DFT results

[r2SCAN] Ir5Mg2SiB2 (P4/mbm, #127): lattice constant a = 9.336 Å, lattice parameter c = 2.893 Å [experiment: a = 9.317, c = 2.894 Å (diffraction)]
[r2SCAN] wurtzite-structure AlN containing 16.7 at.% zinc and 16.7 at.% hafnium relative to total cations, (0001) film, -2% biaxial strain, one Al32Zn8Hf8N48 SQS (remark: not checked against measurements): a = 3.154 Å, lattice constant c = 5.154 Å
[r2SCAN] GaN with 8.33% cation-site Yb doping in the layered-hexagonal (h-BN-type) phase, layers held planar, no applied stress, one SQS realization with cell contents Ga44Yb4N48 (remark: not checked against measurements): a = 3.358 Å, lattice constant c = 4.736 Å
[r2SCAN+rVV10] polar orthorhombic (Pca21) Hf0.5Zr0.5O2 with La on 6.25% of the cation sites and compensating vacancies on 1.56% of the O sites, (111) film at -2% biaxial strain, one quasi-random Hf15Zr15La2O63 cell (remark: not checked against measurements): a = 5.233 Å, b lattice parameter = 5.035 Å, lattice constant c = 5.090 Å
[r2SCAN+rVV10] anatase TiO2 supercell of 8 formula units with 2 Y and 1 W substituting for Ti, lowest-energy configuration found, zero stress, space group P1, axes of the ideal anatase cell with a ≤ b (remark: not checked against measurements; the anatase cell is partly reconstructed): lattice constant a = 3.723 Å, b-axis lattice constant = 3.845 Å, lattice parameter c = 10.589 Å, Vf.u. = 37.21 Å³, largest deviation of α, β or γ from 90° = 10.4 degrees
[HSE06] wurtzite-structure GaN containing 8.33 at.% beryllium and 8.33 at.% zirconium relative to total cations, no applied stress, one SQS realization with cell contents Ga40Be4Zr4N48 (remark: not checked against measurements): a = 3.196 Å, lattice constant c = 5.150 Å
[LDA] Mg+Si co-substituted AlN in the zinc blende structure (cation site fractions: Mg 16.7%, Si 16.7%), no applied stress, one SQS realization with cell contents Al32Mg8Si8N48 (remark: not checked against measurements): a = 4.354 Å
[PBEsol] AlN with 16.7% cation-site Sc doping in the layered-hexagonal (h-BN-type) phase, layers held planar, in-plane lattice fixed to that of wurtzite (0001) at +1% biaxial strain, one Al40Sc8N48 special quasirandom structure (remark: not checked against measurements): a = 3.219 Å, lattice constant c = 4.388 Å
[PBEsol] perovskite CaTiO3 supercell of 8 formula units with 2 Ti replaced by Ta and 1 Ca removed, most favorable arrangement found, cell and ions relaxed, space group P1, referred to pseudo-cubic axes a ≤ b ≤ c (remark: not checked against measurements): lattice constant a = 3.816 Å, b-axis lattice constant = 3.817 Å, lattice parameter c = 3.846 Å, Vf.u. = 55.99 Å³, average cation–anion–cation bond angle between linked octahedra = 153.7 degrees, largest deviation of α, β or γ from 90° = 1.2 degrees
[r2SCAN] polar Pca2₁ phase of Hf0.5Zr0.5O2 with 3.12 cat.% Gd and F on 1.56% of anion sites, no applied stress, one SQS realization with cell contents Zr16Hf15GdO63F (remark: not checked against measurements): a = 5.277 Å, b lattice parameter = 5.065 Å, lattice constant c = 5.094 Å
[PBEsol] SnCdLi2 (Fm-3m, #225) (remark: the lattice has imaginary phonons at 295 K in one or more functionals): lattice constant a = 6.611 Å
[r2SCAN+rVV10] Al-substituted Ga0.75Sc0.25N in the zinc blende structure, with an Al cation site fraction of 50%, no applied stress, one SQS realization with cell contents Al24Sc12Ga12N48: a = 4.521 Å
[LDA] wurtzite AlN doped with 8.33% In on the cation sites, with the dopants aligned in continuous columns along the c axis, unstrained Al44In4N48 supercell (remark: not checked against measurements): a = 3.120 Å, lattice constant c = 5.007 Å
[LDA] wurtzite AlN with Zn on 16.7% of the cation sites and Si on 16.7% of the cation sites, (0001) film at +3% biaxial strain, one quasi-random Al32Zn8Si8N48 cell (remark: not checked against measurements): a = 3.172 Å, lattice constant c = 4.875 Å
[RPBE] hexagonal pentatitanium trisilicide: lattice constant a = 7.5177 Å, lattice parameter c = 5.1745 Å [experiment: a = 7.465, c = 5.162 Å (Mn5Si3 type (D8_8), exact alloy composition not known)]
[PBEsol] Zn+Si co-substituted GaN in the zinc blende structure (cation site fractions: Zn 16.7%, Si 16.7%), no applied stress, one SQS realization with cell contents Ga32Zn8Si8N48 (remark: not checked against measurements): a = 4.452 Å